Calculated properties

formula; symmetry; case; method; remark; result; experiment
Sr2Pd3AgBi4; P-4m2; neutral Sr vacancy, 30-atom cell; DFT-PBEsol; -; DOS within ~0.4 eV of E_F 0.471 states/eV per atom; -
trigonal Sc₃Co₂Zn₃; P31m; Al_Zn center, 1 out of 9; DFT-PBEsol; -; DOS within ~0.4 eV of E_F 0.802 states/eV per atom; -
HfTaSe3Te; P3m1; -; vdW-DF-cx; -; DOS within ~0.4 eV of E_F 0.375 states/eV per atom; -
MnCo2Ge; Fm-3m; -; DFT-r2SCAN; -; "DOS within ~0.4 eV of E_F 0.374 states/eV per atom; spin polarization near the Fermi level 58.29 %; maximum site-projected spin moment 3.246 μ_B"; ordered moment 3.25 μB (for Mn, XMCD)
orthorhombic CrIn₂Se₄; Imma; Cr_In× center (6-fold site), 28-atom simulation cell; DFT-r2SCAN; -; "DOS within ~0.4 eV of E_F 0.311 states/eV per atom; spin polarization near the Fermi level 52.71 %; total spin moment per cell 18.11 μ_B; maximum site-projected spin moment 3.508 μ_B"; -
tetragonal Ta₂CrWN₂; P4mm; -; DFT-HSE06; -; "DOS within ~0.4 eV of E_F 0.238 states/eV per atom; formation energy referenced to the P4/nmm phases of TaCrN and TaWN -24.50 meV per atom"; -
tetragonal Fe₈Co₅Ni₃; P4mm; Ru_Fe center (site 8 of 8), 12.5% Ru-doped; DFT-PBEsol; -; "DOS within ~0.4 eV of E_F 1.143 states/eV per atom; spin polarization near the Fermi level -53.95 %; total spin moment per cell 28.83 μ_B; maximum site-projected spin moment 2.750 μ_B"; -
tetragonal Sr₂MgAg₄Ga₃; P4̄m2; Va_Ga× center (4-fold site), 30-atom simulation cell; DFT-r2SCAN; -; DOS within ~0.4 eV of E_F 0.476 states/eV per atom; -
NbW3S3Se5; Pm; -; GFN1-xTB (tight binding); -; DOS within ~0.4 eV of E_F 0.335 states/eV per atom; -
Sr2Ag5Zn5; Pmmm; Ca substituting for Sr (next to 10 Ag and 8 Zn), 1 in 4; DFT-HSE06; -; DOS within ~0.4 eV of E_F 0.386 states/eV per atom; -
Nb3MoS7Se; R3m; neutral Se interstitial, 36-atom cell; GFN1-xTB (tight binding); -; DOS within ~0.4 eV of E_F 0.782 states/eV per atom; -
monoclinic Y₃RhPd₂In₂Sn; Cm; -; r²SCAN+SOC; -; DOS within ~0.4 eV of E_F 0.605 states/eV per atom; -
monoclinic CaPd₄Au₈; C2/m; Ca_Pd× center, 26-atom simulation cell; BLYP; -; DOS within ~0.4 eV of E_F 0.354 states/eV per atom; -
orthorhombic Sn₂SiGe₃; Pmm2; -; DFT-r2SCAN; -; DOS within ~0.4 eV of E_F 0.067 states/eV per atom; -
hexagonal Zr₄C₂TeSe; P6̄m2; Ti_Zr center (site 1 of 2), 1 out of 16; DFT-r2SCAN; -; DOS within ~0.4 eV of E_F 0.252 states/eV per atom; -
hexagonal Hf₂InN; P6₃/mmc; Hf_In× center, 32-atom simulation cell; DFT-r2SCAN; -; DOS within ~0.4 eV of E_F 0.402 states/eV per atom; -
orthorhombic TiTaAl₄; Cmcm; Ag_Ti center, 1 out of 6; DFT-HSE06; -; DOS within ~0.4 eV of E_F 0.322 states/eV per atom; -
tetragonal Au₃Cu₂; I4/mmm; Pt_Cu center, 1 out of 10; DFT (LDA); -; DOS within ~0.4 eV of E_F 0.280 states/eV per atom; -
FeCo2PtNi4; Pmmm; neutral Ni vacancy (next to 4 Co, 4 Fe and 4 Ni), 32-atom cell; AM05; -; "DOS within ~0.4 eV of E_F 1.224 states/eV per atom; spin polarization near the Fermi level -56.49 %; total spin moment per cell 36.04 μ_B; maximum site-projected spin moment 2.699 μ_B"; -
Mo4Ni3; Cmmm; Fe substituting for Mo (15-fold site), 1 in 16; v2-sregTM; doubtful: the cells may be in different spin or electronic states, so their differences needn't come from the stated change; DOS within ~0.4 eV of E_F 1.075 states/eV per atom; -
cubic Au₃Cu; Pm3̄m; Ge_Cu center, 1 out of 8; SCAN+rVV10; -; DOS within ~0.4 eV of E_F 0.317 states/eV per atom; -
hexagonal SrCaCu₄Al₆; P6/mmm; -; vdW-DF3-opt1; doubtful; DOS within ~0.4 eV of E_F 0.322 states/eV per atom; -
tetragonal Ti₅Ru₄Cu; P4/m; Nᵢ× center, 30-atom simulation cell; DFT-r2SCAN; -; DOS within ~0.4 eV of E_F 0.517 states/eV per atom; -
Ti5NbAl6; Immm; -; r²SCAN+D3(BJ); -; DOS within ~0.4 eV of E_F 0.710 states/eV per atom; -